First-principles data

cubic BaFeO3 (space group Pm-3m), +1.2% biaxial strain in the (111) plane by HISS -> lowest Γ-point phonon frequency excluding acoustic modes (imaginary reported as negative) 143.4 1/cm
triclinic ZnInAlSe$_{3}$Te (space group #1) by PET-OMAD-S (machine-learned potential) -> lowest Γ-point phonon frequency excluding acoustic modes (imaginary reported as negative) 65.69 1/cm
tetragonal Mg-Zr-Cu compound MgZr$_{4}$Cu (space group #123) by SevenNet-l3i5 (machine-learned potential) -> isotropic shear modulus μ (Hill approximation) 24.79 GPa, aggregate Young's modulus Y (VRH) 67.07 GPa, elastic stiffness coefficient c$_{11}$ 102.6 GPa, elastic stiffness coefficient c$_{12}$ 62.02 GPa, elastic stiffness coefficient c$_{13}$ 66.82 GPa, elastic stiffness coefficient c$_{33}$ 88.20 GPa
orthorhombic cobalt bismuth sulfide (CoBiS) (space group #31) by PET-OMat-S (machine-learned potential) -> average volume per atom 18.4 Å3/atom
Al3PAs2 (space group P63mc), -1% uniaxial strain along [1-100] by DFT (PBEsol) -> average volume per atom 22.0 Å3/atom
orthorhombic Mg$_{2}$TeSe (space group #26) by PET-OMat-S (machine-learned potential) -> enthalpy of mixing ΔH$_{mix}$ from the P63mc end members MgTe and MgSe 11.01 meV atom⁻¹
AlTe (space group R3m) by rev-vdW-DF2 -> lowest Γ-point phonon frequency excluding acoustic modes (imaginary reported as negative) 47.91 1/cm, orientation-averaged phonon thermal conductivity at room temperature 12.86 W/(m K), κ$_{ph}$(300 K) perpendicular to the c axis 18.46 W/(m K), mean κ$_{lat}$ of the monoisotopic crystal at room temperature 14.23 W/(m K)
delafossite silver aluminium oxide (space group #166), at 1.5 gigapascals by r2SCAN meta-GGA -> volumetric change -0.841 %
SrLiAs (space group P-6m2) by HISS+SOC -> elastic stiffness coefficient c$_{13}$ 8.29 GPa, elastic stiffness coefficient c$_{33}$ 97.23 GPa, elastic stiffness coefficient c$_{44}$ 19.33 GPa, Poisson's ratio (Voigt–Reuss–Hill average) 0.209, longitudinal wave speed c$_{L}$ in a polycrystal 4.585 km/s, shear sound speed (polycrystalline) 2.782 km/s
SnGe3 (space group R3m), +1% biaxial strain in the (0001) plane by PET-OMAD-S (machine-learned potential) -> average volume per atom 26.1 Å3/atom
rhombohedral tungsten(IV) sulfide by optB86b-vdW -> average volume per atom 18.0 Å3/atom; vs measured: volume 17.74 Å³/atom (diffraction)
tetragonal AlGa$_{2}$PAs$_{2}$ (space group #119) by SG4 -> average electron effective mass 0.08 m₀
B2 VRu, (110) biaxial strain, ε = +1% by r2SCAN meta-GGA -> average volume per atom 13.4 Å3/atom; vs measured: unstrained VRu (Pm-3m): volume 13.37 Å³/atom (diffraction)
rhombohedral cobalt zinc tin oxide (CoZnSn$_{2}$O$_{6}$) (space group #146) by MACE-MPA-0 (machine-learned potential) -> average volume per atom 11.9 Å3/atom
monoclinic Nb-Al compound NbAl (space group #12) by r2SCAN meta-GGA -> density of states within about 0.4 eV of the Fermi energy 0.451 states/eV per atom, highest zone-center phonon frequency of the computed cell 330.1 1/cm
tetragonal NaLiSrSiO$_{4}$ (space group #82) by r2SCAN+D4 -> average volume per atom 11.8 Å3/atom
Pb2CdS3 (space group Cmcm) by HSE06 hybrid DFT -> calculated lowest direct band-gap energy E$_{dir}$ 1.457 eV
tetragonal Ag-Au compound Ag$_{2}$Au (space group #139) by RPA@r2SCAN -> ΔE$_{f}$ -0.04 eV atom⁻¹
hexagonal Nb-Ag compound NbAg$_{2}$ (space group #191) by HSE06 hybrid DFT -> average volume per atom 17.1 Å3/atom
rhombohedral RbKSe$_{6}$At$_{2}$ (space group #146) by PET-MAD-S 1.6 (machine-learned potential) -> ΔE$_{f}$ -0.42 eV atom⁻¹
tetragonal Ni-Au-Ga compound Ni$_{2}$AuGa (space group #123), (001) biaxial strain, ε = -2.4% by HSE12s -> lowest Γ-point phonon frequency excluding acoustic modes (imaginary reported as negative) 85.63 1/cm
Al2TeSeAt2 (space group P-1) by optB86b-vdW (remark: doubtful: it includes the strain energy of another functional's geometry) -> ΔE$_{f}$ -0.64 eV atom⁻¹
HfV2B6 (space group P6/mmm) by MS2 -> density of states within about 0.2 eV of the Fermi energy 0.408 states/eV per atom
monoclinic Ag$_{2}$Ga$_{2}$TeSe$_{3}$ (space group #5) by DFT (PBEsol) -> highest zone-center phonon frequency of the computed cell 232.0 1/cm
CaInAlF6 (space group P312) by PET-MAD-S 1.6 (machine-learned potential) -> average volume per atom 16.8 Å3/atom
tetragonal gallium aluminum antimonide (Ga$_{6}$AlSb$_{7}$) (space group #119) by r2SCAN meta-GGA -> lowest Γ-point phonon frequency excluding acoustic modes (imaginary reported as negative) 37.65 1/cm, orientation-averaged phonon thermal conductivity at room temperature 29.59 W/(m K), κ$_{ph}$(300 K) perpendicular to the c axis 33.41 W/(m K), mean κ$_{lat}$ of the monoisotopic crystal at room temperature 30.19 W/(m K)
Sn2Ge4Si3C3 (space group P1) by r2SCAN meta-GGA -> density of states within about 0.4 eV of the Fermi energy 0.108 states/eV per atom, highest zone-center phonon frequency of the computed cell 610.0 1/cm, enthalpy of mixing ΔH$_{mix}$ from the R3m end members Ge$_{2}$SiC and Sn$_{2}$SiC 22.65 meV atom⁻¹
Sn2HfTe6 (space group C2/m) by rVV10 -> mean distance d$_{avg}$ of the 6 nearest atoms from the Hf site 2.926 Å
trigonal scandium hafnium gallium carbide (Sc$_{3}$HfGa$_{2}$C$_{2}$) (space group #156) by r2SCAN meta-GGA -> density of states within about 0.2 eV of the Fermi energy 0.408 states/eV per atom
Ge3N4 (space group P31c), +3.6% biaxial strain in the (11-20) plane, other dimensions held by DFT (PBEsol) -> low-frequency dielectric constant 10.5; vs measured: Ge3N4 (phase not stated): static permittivity 6.5 (film)
monoclinic barium strontium platinum iodide (BaSrPtI) (space group #11) by DFT (PBEsol) -> K$_{0}$ 31 GPa
cubic elemental ruthenium (space group #225) by PBEsol+DMFT -> largest local d moment surviving at long times in the paramagnet 0.127 μB, largest instantaneous d-electron local moment 1.595 μB, m*/m$_{band}$ 1.227